{"compound": "delta-GaSe", "system": "two-dimensional crystal, number of layers: 3", "method": "LDA", "VBM depth below vacuum [eV]": 5.53, "experiment": "GaSe (phase not stated): ionisation energy 5.4 eV"}
{"compound": "tetragonal Hf2GaSb3", "space_group": "P-4m2", "system": "neutral vacant Sb site (VSb) (8-fold site), 24-site supercell", "method": "PBEsol", "average outward displacement of the defect's nearest neighbors [angstrom]": -0.084, "largest displacement of a host atom [angstrom]": 0.204}
{"compound": "NaAgTiWO6", "space_group": "R3", "method": "PBE", "elastic stiffness constant C13 [GPa]": 68.15, "elastic stiffness constant C33 [GPa]": 184.3, "elastic stiffness constant C44 [GPa]": 23.16, "Poisson's ratio from the Hill-averaged bulk and shear moduli": 0.384, "polycrystalline longitudinal sound velocity [km s⁻¹]": 4.892, "transverse wave speed cT in a polycrystalline solid [km s⁻¹]": 2.122}
{"compound": "half-Heusler ScNiSb", "space_group": "F-43m", "method": "r2SCAN", "unit-cell parameter a [angstrom]": 6.084, "experiment": "a = 6.07 Å (X-ray diffraction)"}
{"compound": "orthorhombic In2BrI", "space_group": "Amm2", "method": "LDA", "bulk modulus K [GPa]": 25}
{"compound": "monoclinic GaAl4N5", "space_group": "C2/m", "system": "neutral native N interstitial (N_{i}), 30-atom cell, μi = μi(pure element)", "method": "MACE-MPA-0 (machine-learned potential)", "energy of formation [eV]": 4.09}
{"compound": "Ti4C3N", "space_group": "R-3m", "system": "(11-20) surface, 6.1 Å film", "method": "PET-MAD-S 1.6 (machine-learned potential)", "surface formation energy [J/m^2]": 3.63}
{"compound": "TiC2O6", "space_group": "C222", "method": "PBEsol", "remark": "doubtful: the cell and its end members may not have kept one structure", "energy of mixing ΔE_mix (reference states: TiO2 and CO2, both in space group P6222) [meV per atom]": -108.7}
{"compound": "KNbO3", "space_group": "P4mm", "system": "Cl substituting for O (6-fold site), 1 in 24", "method": "SevenNet-0 (machine-learned potential)", "ΔE_sub [eV]": 1.96}
{"compound": "Pb2Ge6S3Se5", "system": "two-dimensional crystal", "method": "PBE", "mh* (harmonic average over directions) [mₑ]": 0.305}
{"compound": "hexagonal Mn3Pt", "space_group": "P6_3/mmc", "method": "PBEsol", "remark": "doubtful: it includes the strain energy of another functional's geometry", "ΔHf [eV atom⁻¹]": -0.23}
{"compound": "Bi4S3Se3", "system": "two-dimensional crystal", "method": "rVV10", "ΔHf [eV atom⁻¹]": -0.34}
{"compound": "AlB2-type ZrB2", "method": "PBE", "density of electronic states g(E) within roughly 0.2 eV on either side of the Fermi level [states/eV per atom]": 0.101}
{"compound": "In3Ga3P5As", "space_group": "P1", "method": "WC", "calculated Eg [eV]": 0.39}
{"compound": "tetragonal Ce2BiO2(1 0 1)", "space_group": "I4/mmm", "system": "7.6 Å slab", "method": "PBEsol", "vacuum work function [eV]": 2.11}
{"compound": "alpha-Ga(0 0 1)", "system": "6.7 Å slab", "method": "rSCAN", "vacuum work function [eV]": 4.38, "experiment": "Ga (Cmce): work function 4.12 eV (photoelectric)"}
{"compound": "Al5PAs3Sb", "space_group": "Imm2", "system": "(010) surface, 4.1 Å film", "method": "PBE", "surface formation energy [J/m^2]": 0.55}
{"compound": "rhombohedral In2SeS", "space_group": "R3m", "system": "two-dimensional crystal, 1L nanosheet", "method": "RPBE+D3", "calculated minimum vertical band gap [eV]": 1.945}
{"compound": "Si3GeSn2", "space_group": "P3m1", "system": "(11-20) surface, 4.1 Å film, hydrogen-capped", "method": "PBEsol", "slab thickness between the outermost non-H nuclei [angstrom]": 2.183, "smallest separation between two non-hydrogen atoms [angstrom]": 2.340}
{"compound": "monoclinic LaGd3O6", "space_group": "Pm", "system": "N dopant on an O site (NO) (site 1 of 6), site fraction 1/18", "method": "PBE", "unit-cell parameter a [angstrom]": 6.020, "length of lattice vector b [angstrom]": 3.790, "cell length c [angstrom]": 6.614, "average bond length at the dopant site (12 nearest neighbors) [angstrom]": 2.862, "relative change in volume per atom [%]": 0.506}
{"compound": "δ3-MoN", "system": "Ti dopant on a Mo site (TiMo) (site 1 of 2), site fraction 1/16", "method": "PBEsol", "density of electronic states g(E) within roughly 0.4 eV on either side of the Fermi level [states/eV per atom]": 0.416}
{"compound": "beta-Ta2N(10-10)", "system": "13.7 Å slab", "method": "r2SCAN", "density of electronic states g(E) within roughly 0.2 eV on either side of the Fermi level [states/eV per atom]": 0.516}
{"compound": "CoCu3", "space_group": "Pm-3m", "method": "SevenNet-0 (machine-learned potential)", "bulk modulus K [GPa]": 157}
{"compound": "CdZnSSe", "space_group": "P3m1", "system": "(11-20) surface, 8.2 Å film", "method": "HSE06@PBE", "calculated Eg [eV]": 2.79, "experiment": "Cd0.5Zn0.5S0.5Se0.5 (wurtzite, P63mc): band gap 2.43 eV (film, 300 K, optical transmission)"}
{"compound": "rock-salt HfN", "space_group": "Fm-3m", "method": "LDA", "average volume per atom [Å³ per atom]": 11.1, "experiment": "volume 11.53 Å³/atom (diffraction)"}
{"compound": "Ti2TaNbRu4", "space_group": "R-3m", "method": "PBEsol", "density of electronic states g(E) within roughly 0.4 eV on either side of the Fermi level [states/eV per atom]": 1.118}
{"compound": "tetragonal RbNaClI(1 1 0)", "space_group": "P4mm", "system": "9.7 Å slab", "method": "PBEsol", "remark": "doubtful: it includes the strain energy of another functional's geometry", "surface formation energy [J/m^2]": 0.12}
{"compound": "orthorhombic BaSrZn2O2S2(0 1 0)", "space_group": "Amm2", "system": "3.9 Å slab", "method": "r2SCAN", "VBM depth below vacuum [eV]": 5.20}
{"compound": "Au", "space_group": "Im-3m", "system": "(111) surface, 17.8 Å film", "method": "PBE+SOC", "vacuum work function [eV]": 4.84, "experiment": "Au (fcc, Fm-3m): work function 5.26 eV (single crystal, (111) face)"}
{"compound": "tetragonal GaAlP2(1 0 0)", "space_group": "P-4m2", "system": "9.7 Å slab", "method": "PBE", "average nearest-neighbor distance [angstrom]": 2.360, "separation of the film's two opposite outermost atomic planes [angstrom]": 8.192, "shortest interatomic distance d_min [angstrom]": 2.332}
{"compound": "orthorhombic Ni2GeSi", "space_group": "Pmc2_1", "method": "SevenNet-0 (machine-learned potential)", "isotropic shear modulus μ (Hill approximation) [GPa]": 35.45, "Young's modulus (Voigt–Reuss–Hill average) [GPa]": 98.50}
{"compound": "rhombohedral Zn3TeO6", "space_group": "R3", "system": "neutral vacant Te site (VTe), 40-atom cell, μi = μi(pure element)", "method": "MACE-MPA-0 (machine-learned potential)", "energy of formation [eV]": 10.33}